At the MS-PBEl level, cubic VFeSb (at 2.5 GPa) shows a calculated Eg of 0.7 eV.
At the HSE06 hybrid DFT level, MgMnCo4Au2N2 (I4/mmm) shows a calculated Eg of 0.0 eV.
In experiments on Cu2InGaTe4 (alloy, I-42d), the band gap is 1.27 eV (film, optical absorption). According to r2SCAN+SOC, Cu2InGaTe4 (I-4) (+2.25% biaxial strain in the (110) plane, other dimensions held) has a calculated Eg of 0.2 eV.
At the HSE06 hybrid DFT level, BaSiO3 (R-3m) (-1.5% uniaxial strain along [1-100]) shows a calculated Eg of 5.4 eV.